crystal  symmetry  system  measured  theory  remark  volume per atom [A^3/atom]
orthorhombic antimony trifluoride  Ama2, no. 40  under 1 GPa  SbF3 (Ama2) at ambient pressure: volume = 16.76 Å³/atom (diffraction)  rVV10  doubtful: it relaxed to a cell whose proportions differ from the given one's by over 8%  15.1